First-principles data

- KPbDyBr₆ (potassium lead dysprosium bromide) (#163): r2SCAN+rVV10 distance to the next valence band 0.00 eV
- La5 Li5 N12 Si4 (#117): DFT-r2SCAN mean Bader charge (Li) 0.87 e, mean Bader charge (La) 1.90 e, mean Bader charge (Si) 3.13 e, mean Bader charge (N) -2.20 e
- intermetallic MgIn₄Bi (#63): DFT-r2SCAN mean Bader basin volume (Mg) 10.1 Å³, mean Bader basin volume (In) 29.0 Å³, mean Bader basin volume (Bi) 36.2 Å³
- Y₂NbRu₅Si₂ (yttrium niobium ruthenium silicide) (#127): DFT-r2SCAN field gradient Vzz (Si) 0.30 ×10²¹ V/m², field gradient's asymmetry (Si) 0.70
- Ca₂Mg₂NiAs₃ (calcium magnesium nickel arsenide) (#194): DFT-r2SCAN mean Bader charge (Ca) 1.45 e, mean Bader charge (Mg) 1.59 e, mean Bader charge (Ni) -0.24 e, mean Bader charge (As) -1.95 e
- KMgPu₂Cl₈ (potassium magnesium plutonium chloride) (#10): r2SCAN+rVV10 calculated band gap with spin-orbit coupling 0.00 eV
- Sc2NiSi (Amm2): DFT-r2SCAN formation energy -0.7 eV per atom
- Cs1 Fe1 O7 P2 (#14): r2SCAN+U calculated band gap 2.8 eV
- intermetallic Cu₂PdSn (#59): DFT-r2SCAN volume 15 Å³ per atom
- intermetallic Sc₅ZrRh₆ (#65): DFT-r2SCAN reflectance (450 nm) 31 %, reflectance (550 nm) 39 %, reflectance (633 nm) 54 %, reflectance (650 nm) 55 %
- Mn2 O5 P1 (#15): DFT-HSE06 calculated band gap 1.9 eV
- Sr₄Pd₃Ge (strontium palladium germanide) (#25): DFT-r2SCAN elastic constant (C11) 48.9 GPa, elastic constant (C12) 35.2 GPa, elastic constant (C13) 29.4 GPa, elastic constant (C22) 59.2 GPa, elastic constant (C23) 31.0 GPa, elastic constant (C33) 48.6 GPa
- Gd₂YN₃ (gadolinium yttrium nitride) (#164): DFT-r2SCAN shear modulus 119 GPa, Young's modulus 286 GPa, Poisson ratio 0.21, density 8.14 g/cm³, hydrostatic bulk modulus 163 GPa, universal anisotropy index 0.00
- Po1 Rb4 Se1 (#123): r2SCAN+rVV10 distance to the next valence band 0.00 eV
- Ag1 C1 K1 O3 (#54): DFT-r2SCAN bulk modulus 39 GPa
- K₂BaUSe₄ (potassium barium uranium selenide) (#10): r2SCAN+rVV10 energy above hull 32 meV/atom, cohesive energy 4.38 eV/atom, density 4.91 g/cm³
- Sc₂Ti₄Sn₃C₃ (scandium titanium tin carbide) (#15): DFT-r2SCAN states at the Fermi level 0.35 per eV per atom
- Y₂RuGe (yttrium ruthenium germanide) (#38), 99Ru nuclear gamma resonance (NGR) spectrum: DFT-r2SCAN isomer shift against Ru metal (Ru) -0.19 mm/s, quadrupole coupling (Ru) -0.60 mm/s, field gradient Vzz (Ru) -7.71 ×10²¹ V/m², field gradient's asymmetry (Ru) 0.64
- C2H2BF3IN (P21/c): r2SCAN+rVV10 volume 14 Å³ per atom; vs observed: volume 14.87 Å³/atom (173 K, diffraction)
- intermetallic La₃Cu₂Zn (#123): DFT-r2SCAN bulk modulus 54 GPa
- Cs₄KPu₃O₁₂ (cesium potassium plutonium oxide) (#71): DFT-r2SCAN nearest neighbours (Pu–O) 1.82 Å, nearest neighbours (K–O) 2.62 Å, nearest neighbours (Cs–O) 3.16 Å
- intermetallic MgCuIn₂ (#99): DFT-r2SCAN interband ε2 (3 eV) 5.3, interband ε2 (5 eV) 2.0
- Y8As4P3S (R-3m): DFT-r2SCAN shear modulus 62.0 GPa, Young's modulus 150 GPa, Poisson ratio 0.21, density 5.00 g/cm³, hydrostatic bulk modulus 87.2 GPa, universal anisotropy index 0.39
- NaMnPaSe₄ (sodium manganese protactinium selenide) (#74): r2SCAN+rVV10 nearest neighbours (Mn–Se) 2.68 Å, nearest neighbours (Pa–Se) 2.72 Å, nearest neighbours (Na–Se) 2.75 Å
- intermetallic PdPt₂Cu (#166): DFT-r2SCAN mean interband ε2 from 800 to 2500 nm 52
- SrMgZn2Ge2 (P-3m1): DFT-r2SCAN permittivity at 633 nm (ε1) 19, permittivity at 633 nm (ε2) 22
- Cu3 S1 Se3 Ta1 (#160): DFT-r2SCAN elastic constant (C11) 74.1 GPa, elastic constant (C12) 22.3 GPa, elastic constant (C13) 24.5 GPa, elastic constant (C33) 63.1 GPa, elastic constant (C44) 28.7 GPa, elastic constant (C14) 6.6 GPa
- Fr3CrF6 (Fm-3m): r2SCAN+U sizes of spin moments (with spin-orbit coupling, Cr) 2.42 μB, net spin moment (with spin-orbit coupling) 3.00 μB per formula unit
- intermetallic SrPtCuIn₅ (#44): DFT-r2SCAN quadrupole coupling size (Cu) 6.08 MHz, highest NQR line (Cu) 3.17 MHz
- intermetallic BaPdAg₂In (#44): DFT-r2SCAN mean Bader charge (Ba) 1.28 e, mean Bader charge (Pd) -0.79 e, mean Bader charge (Ag) -0.37 e, mean Bader charge (In) 0.25 e
- Cu3O3F (P-1): DFT-HSE06 sizes of the largest moments within atomic spheres (Cu) 0.71 μB, sizes of the largest moments within atomic spheres (O) 0.16 μB
- Ca2ZrVO6 (P21/c): r2SCAN+U electron density of states mass 1.9 m_e, effective density of conduction states at 300 K 6.5e+19 per cm³, distance to the next conduction band of its spin 0.00 eV, distance to the conduction bottom of the other spin 0.68 eV, hole mass 6.8 m_e, hole density of states mass 6.5 m_e